Calculations on lithium silver fluoride (Li4AgF5) (I4/mmm) with vdW-DF-cx yield a volume per atom of 11 Å³ per atom. Calculations on Pb6S3Se2Te (P4/mmm) (at 1 GPa) with TPSS yield a volume per atom of 29 Å³ per atom. Calculations on ordered ZrGe0.5Si0.5O4 (Cmm2) with PBEsol yield a volume per atom of 11 Å³ per atom. Calculations on In2CO (P3m1) with LDA yield a volume per atom of 16 Å³ per atom. Calculations on bismuth gallium nitride (BiGa2N3) (P3m1) with MACE-MPA-0+D3(BJ) (machine-learned potential) yield a volume per atom of 14 Å³ per atom. Calculations on GeSi2N4 (Cc) (-2% isotropic strain within the (001) plane) with PBE yield a volume per atom of 10 Å³ per atom. With MACE-MPA-0 (machine-learned potential), we obtain for hexagonal Gd2O2S (P-3m1) a volume per atom of 17 Å³ per atom. Experimentally, it has a volume of 17.15 Å³/atom (293 K, diffraction). With LDA, we obtain for cubic perovskite CsCdBr3 (Pm-3m) a volume per atom of 32 Å³ per atom. Measurements on it find a volume of 30.28 Å³/atom (diffraction). Calculations on cubic FeBaO3 (Pm-3m) with SevenNet-0 (machine-learned potential) yield a volume per atom of 13 Å³ per atom. In experiments on FeBaO3 (R3m), the volume is 13.08 Å³/atom (293 K, diffraction). Calculations on ordered MoS0.25Se0.75Te (P3m1) (-1.6% isotropic strain within the (0001) plane) with PBE+D3(BJ) yield a volume per atom of 21 Å³ per atom. With r²SCAN, we obtain for B1 KF (at 7.5 GPa) a volume per atom of 16 Å³ per atom. Experimentally, KF (Fm-3m) at ambient pressure has a volume of 19.11 Å³/atom (diffraction). With PBE, we obtain for NbSiC2 (P3m1) a volume per atom of 12 Å³ per atom. With PBEsol, we obtain for cubic BaTiO3 (Pm-3m) a volume per atom of 13 Å³ per atom. In experiments on it, the volume is 13.14 Å³/atom (298 K, diffraction). Calculations on ordered Co2Si0.5Ge0.5 (P-6m2) with RPBE yield a volume per atom of 11 Å³ per atom. With PBE, we obtain for HfTiCN (P4/mmm) a volume per atom of 11 Å³ per atom. Calculations on manganese boride (MnB2) (P6/mmm) (-3% isotropic strain within the (0001) plane) with SevenNet-l3i5 (machine-learned potential) yield a volume per atom of 7 Å³ per atom. As measured, unstrained MnB2 (P6/mmm) has a volume of 7.93 Å³/atom (diffraction).